Q: What does DFT (PBE) give for NbTa5C6 (P-3m1)?
A: The DOS within ~0.4 eV of E<sub>F</sub> is 0.322 states/eV per atom.

Q: What does WC give for Nb2MoRu9 (P4/mmm) (at 6 GPa)?
A: The DOS within ~0.4 eV of E<sub>F</sub> is 1.012 states/eV per atom.

Q: What does DFT (PBEsol) give for Si6O (P-31c) (on the lattice of Ge6O)?
A: The DOS within ~0.4 eV of E<sub>F</sub> is 0.439 states/eV per atom.

Q: What does r2SCAN meta-GGA give for Co<sub>3</sub>Hf (R-3m)?
A: The DOS within ~0.4 eV of E<sub>F</sub> is 0.851 states/eV per atom, the spin polarisation in the vicinity of the Fermi level is -75.18 % and the largest local spin magnetic moment μ<sub>spin</sub> is 1.498 μ_B.

Q: What does DFT (PBEsol) give for Ni<sub>5</sub>Ge<sub>3</sub> (C2/c) (+1% axial strain in the [001] direction)?
A: The DOS within ~0.4 eV of E<sub>F</sub> is 0.528 states/eV per atom, the energy relative to the unstrained structure is 0.624 meV/atom and the longitudinal stress in uniaxial tension (+) or compression (−) is 1.699 GPa.

Q: What does DFT (PBE) give for PdCo3GeSi (Pmma)?
A: The DOS within ~0.4 eV of E<sub>F</sub> is 0.921 states/eV per atom, the spin polarisation in the vicinity of the Fermi level is -21.52 % and the largest local spin magnetic moment μ<sub>spin</sub> is 1.104 μ_B.

Task: estimate the vdW-DF result for Al<sub>3</sub>B<sub>5</sub>As<sub>8</sub> (Cm) (ε<sub>biax</sub> = -2% in the (010) plane).
Answer: DOS within ~0.4 eV of E<sub>F</sub> 0.050 states/eV per atom

Q: What does DFT (PBE) give for Hf2Zr3Ti2N7 (C2/m)?
A: The DOS within ~0.4 eV of E<sub>F</sub> is 0.365 states/eV per atom.

Task: estimate the optB88-vdW result for TaNbW2S4Se4 (P-6m2) (-1.6% biaxial strain in the (0001) plane).
Answer: DOS within ~0.4 eV of E<sub>F</sub> 0.402 states/eV per atom

Task: estimate the r2SCAN+D3(BJ) result for VMo<sub>2</sub>WS<sub>8</sub> (Imm2) (under +2.25% shear between [001] and [010]).
Answer: DOS within ~0.4 eV of E<sub>F</sub> 0.216 states/eV per atom, energy relative to the unstrained structure 0.414 meV/atom and shear stress τ 0.327 GPa

Q: What does vdW-DF-cx give for Ge<sub>3</sub>BiGaTe<sub>6</sub> (R3m) (ε<sub>biax</sub> = -1.2% in the (0001) plane) (remark: doubtful: the average over energy may be far from the value at the Fermi level itself, and can even change the other way)?
A: The DOS within ~0.4 eV of E<sub>F</sub> is 0.346 states/eV per atom.

Q: What does TPSS give for Ti3C2Si (P63/mmc)?
A: The DOS within ~0.4 eV of E<sub>F</sub> is 0.306 states/eV per atom.

Q: What does DFT (PBE) give for AlTi<sub>6</sub>SiC<sub>4</sub> (P-6m2) (-3% axial strain in the [11-20] direction)?
A: The DOS within ~0.4 eV of E<sub>F</sub> is 0.329 states/eV per atom, the energy relative to the unstrained structure is 12.10 meV/atom and the longitudinal stress in uniaxial tension (+) or compression (−) is -10.42 GPa.

Task: estimate the RPBE result for FeLi<sub>3</sub>N<sub>2</sub> (Ibam) (external pressure of 4 GPa).
Answer: DOS within ~0.4 eV of E<sub>F</sub> 0.362 states/eV per atom, spin polarisation in the vicinity of the Fermi level -38.58 % and largest local spin magnetic moment μ<sub>spin</sub> 0.804 μ_B

Task: estimate the DFT-LDA result for VBiC<sub>2</sub> (P3m1).
Answer: DOS within ~0.4 eV of E<sub>F</sub> 0.432 states/eV per atom

Q: What does r2SCAN meta-GGA give for GeSi2C2Sn (P3m1) (-0.8% uniaxial strain along [11-20])?
A: The DOS within ~0.4 eV of E<sub>F</sub> is 0.097 states/eV per atom, the energy relative to the unstrained structure is 0.589 meV/atom and the longitudinal stress in uniaxial tension (+) or compression (−) is -1.522 GPa.

Q: What does DFT-LDA give for AlSb<sub>2</sub>PTe<sub>5</sub> (P-3m1) (P-3m1 ordering, 0% unlike pairs)?
A: The DOS within ~0.4 eV of E<sub>F</sub> is 0.466 states/eV per atom.

Task: estimate the r2SCAN meta-GGA result for Ta<sub>3</sub>CN<sub>2</sub> (C2/m) (-0.5% axial strain in the [100] direction).
Answer: DOS within ~0.4 eV of E<sub>F</sub> 0.341 states/eV per atom, energy relative to the unstrained structure 0.420 meV/atom and longitudinal stress in uniaxial tension (+) or compression (−) -2.018 GPa

Task: estimate the WC result for Zr<sub>3</sub>HfSe<sub>8</sub> (R-3m) (under +5.4% shear between [0001] and [1-100]).
Answer: DOS within ~0.4 eV of E<sub>F</sub> 0.404 states/eV per atom

Task: estimate the GFN1-xTB (tight binding) result for W<sub>3</sub>NbS<sub>8</sub> (P-6m2) (+2% axial strain in the [0001] direction).
Answer: DOS within ~0.4 eV of E<sub>F</sub> 0.267 states/eV per atom, energy relative to the unstrained structure 1.562 meV/atom and longitudinal stress in uniaxial tension (+) or compression (−) 1.402 GPa

Task: estimate the r2SCAN meta-GGA result for Ge<sub>4</sub>Si<sub>5</sub>C<sub>5</sub> (Cm).
Answer: DOS within ~0.4 eV of E<sub>F</sub> 0.092 states/eV per atom

Task: estimate the DFT (PBE) result for Al<sub>10</sub>MoW (P312) (+1% [1-100] uniaxial strain, lateral dimensions fixed).
Answer: DOS within ~0.4 eV of E<sub>F</sub> 0.197 states/eV per atom, energy relative to the unstrained structure 1.041 meV/atom and longitudinal stress in uniaxial tension (+) or compression (−) 2.235 GPa

Task: estimate the DFT (PBEsol) result for spinel Fe<sub>2</sub>CoO<sub>4</sub> (remark: doubtful: the run may have ended in a false, metastable or unconverged electronic or spin state).
Answer: DOS within ~0.4 eV of E<sub>F</sub> 0.792 states/eV per atom, spin polarisation in the vicinity of the Fermi level -94.04 % and largest local spin magnetic moment μ<sub>spin</sub> 2.013 μ_B

Task: estimate the optB88-vdW result for MoTi<sub>2</sub>Hf<sub>3</sub>N<sub>6</sub> (Pm) (ε<sub>biax</sub> = -2.4% in the (010) plane).
Answer: DOS within ~0.4 eV of E<sub>F</sub> 0.402 states/eV per atom

Task: estimate the LAK result for ferberite (WFeO<sub>4</sub>) (ferromagnetically ordered).
Answer: DOS within ~0.4 eV of E<sub>F</sub> 0.420 states/eV per atom, spin polarisation in the vicinity of the Fermi level -99.29 % and largest local spin magnetic moment μ<sub>spin</sub> 3.779 μ_B
Measurements on WFeO4 (P2/c) find an ordered moment of 4.75 μB (for Fe, at 30 K, by neutron diffraction, on a powder).

Task: estimate the rev-vdW-DF2 result for WS<sub>2</sub> (Pa-3).
Answer: DOS within ~0.4 eV of E<sub>F</sub> 1.035 states/eV per atom, G<sub>H</sub> 59.80 GPa, polycrystalline Young's modulus (Hill) 158.8 GPa, total energy per atom referenced to the 2H (trigonal prismatic) polymorph 655.0 meV/atom, ν<sub>VRH</sub> 0.328 and longitudinal wave speed c<sub>L</sub> in a polycrystal 5.396 km s⁻¹
Measurements on WS2 (P63/mmc) find a Young's modulus of 302.4 GPa (monolayer).

Task: estimate the DFT (PBE) result for NbV<sub>2</sub>TiO<sub>8</sub> (Cmm2) (-2% axial strain in the [001] direction).
Answer: DOS within ~0.4 eV of E<sub>F</sub> 0.365 states/eV per atom, spin polarisation in the vicinity of the Fermi level 86.91 % and largest local spin magnetic moment μ<sub>spin</sub> 1.346 μ_B

Task: estimate the r2SCAN meta-GGA result for Pt<sub>2</sub>VSi<sub>3</sub> (Pmc2<sub>1</sub>).
Answer: DOS within ~0.4 eV of E<sub>F</sub> 0.327 states/eV per atom

Q: What does DFT-LDA give for WTa<sub>3</sub>C<sub>4</sub> (C2/c) (+1.6% axial strain in the [100] direction)?
A: The DOS within ~0.4 eV of E<sub>F</sub> is 0.331 states/eV per atom, the energy relative to the unstrained structure is 4.329 meV/atom and the longitudinal stress in uniaxial tension (+) or compression (−) is 8.062 GPa.

Q: What does r2SCAN meta-GGA give for Sn<sub>8</sub>C<sub>7</sub>Ge (P3m1)?
A: The DOS within ~0.4 eV of E<sub>F</sub> is 0.120 states/eV per atom.

Q: What does r2SCAN meta-GGA give for Mo<sub>5</sub>W<sub>3</sub>N<sub>8</sub> (Pmm2) (Pmm2 ordering, 31% unlike pairs)?
A: The DOS within ~0.4 eV of E<sub>F</sub> is 0.348 states/eV per atom and the relative energy E<sub>rel</sub> (reference: Pm ordering) is -48.70 meV/atom.

Q: What does WC give for Sn<sub>2</sub>WZrSe<sub>4</sub>S<sub>4</sub> (C2/m) (remark: doubtful: the average over energy may be far from the value at the Fermi level itself, and can even change the other way)?
A: The DOS within ~0.4 eV of E<sub>F</sub> is 0.432 states/eV per atom.